Calculated properties

With OFR2, we obtain for Sr₂NiGe in R3m a heat of formation of -0.42 eV atom⁻¹. With PET-OMat-S (machine-learned potential), we obtain for rhombohedral BaBiO₃ in R-3 (-1.6% [0001] uniaxial strain) (remark: without LO-TO splitting) a highest phonon wavenumber at q = 0 (without LO–TO splitting) of 468 cm-1. Measurements on unstrained BaBiO3 (monoclinic distorted perovskite, C2/m) find a highest zone-centre phonon of 570 cm⁻¹ (Raman scattering). Calculations on BaAgCuSi in R3m with PBEsol yield a room-temperature resistivity of 25.2 μΩ cm. Calculations on RuAl₃ in Pm-3n with rVV10 yield a V/N of 14.9 Å3/atom. Calculations on Ti₃Te in Cmcm with r²SCAN yield a heat of formation of -0.36 eV atom⁻¹. With PET-MAD-S 1.6 (machine-learned potential), we obtain for Cd₂GeSe₄ in I-4 a V/N of 27.2 Å3/atom. Calculations on P₂Te₂S in R-3m with vdW-DF2 yield a c33 of 28.44 GPa, a c44 of 7.14 GPa, a Poisson's ratio (Voigt–Reuss–Hill average) of 0.255, a polycrystalline longitudinal sound velocity of 3.421 km s⁻¹, an aggregate shear-wave velocity V_S of 1.963 km s⁻¹ and a θ_D^el of 215.5 K. With r2SCAN+rVV10, we obtain for SiZrCN in R3m a V/N of 10.2 Å3/atom. Calculations on ordered Sn₀.₅Si₀.₅O₂ in I-4 with SevenNet-0 (machine-learned potential) yield a V/N of 19.0 Å3/atom. With HISS, we obtain for Sc₅Co₄Ni in P4/mmm (+0.8% [100] uniaxial strain) a magnetization M of 0.17 Bohr magnetons per atom. Calculations on Cs₂AgF₃ in Immm with HSE06 yield a calculated bandgap of 4.13 eV. Calculations on Cu2AgSbTe4 in C2/m with MACE-MPA-0 (machine-learned potential) yield a heat of formation of -0.02 eV atom⁻¹. With Buckingham (force field), we obtain for anatase TiO₂ a V/N of 11.3 Å3/atom. When it is measured, the volume is 11.35 Å³/atom (298 K, diffraction). With AM05, we obtain for V₂Mn₃ in I4/mmm (using the V₂Ru₃ cell parameters) (remark: doubtful) an electronic density of states near the Fermi level (within about 0.2 eV) of 0.932 states/eV per atom, a spin polarization near E_F of 28.13 % and a largest atomic spin magnetic moment of 1.570 μB. Calculations on Ti3S2Te4 in P3m1 (at 4 GPa) with rVV10 yield a V/N of 23.1 Å3/atom. With LDA (VWN), we obtain for ScRhCuMg in F-43m an electronic density of states near the Fermi level (within about 0.2 eV) of 0.645 states/eV per atom and an average v_F of 4.912 10⁵ m/s. Calculations on BeHgZn₂S₄ in I-42m with PET-OMat-S (machine-learned potential) yield a c44 of 45.12 GPa, a Poisson's ratio (Voigt–Reuss–Hill average) of 0.289, a polycrystalline longitudinal sound velocity of 4.830 km s⁻¹, an aggregate shear-wave velocity V_S of 2.631 km s⁻¹ and a θ_D^el of 322.4 K. Calculations on CuPSe in Pnma with HSE12s yield an electronic density of states near the Fermi level (within about 0.4 eV) of 0.089 states/eV per atom. Calculations on Y2Cu2GeSn in P3m1 with PET-OMAD-S (machine-learned potential) yield a c44 of 68.70 GPa, a Poisson's ratio (Voigt–Reuss–Hill average) of 0.237, a polycrystalline longitudinal sound velocity of 4.804 km s⁻¹, an aggregate shear-wave velocity V_S of 2.821 km s⁻¹ and a θ_D^el of 345.9 K. Calculations on Ti₂C in P-3m1 with PBEsol yield a V/N of 12.9 Å3/atom. With PBEsol, we obtain for FeRu₃ in C2/m (remark: not the ground state) a K_0 of 257 GPa. With HSE06, we obtain for LiNbRhTl in F-43m a calculated min. direct gap of 1.424 eV. With r²SCAN, we obtain for ordered ScAsS₀.₅Te₂.₅ in R3m a direction-averaged hole mass m_h (harmonic mean) of 0.345 m₀. With r²SCAN, we obtain for ordered PbSe₀.₈Te₀.₂ in C2/m a heat of formation of -0.64 eV atom⁻¹.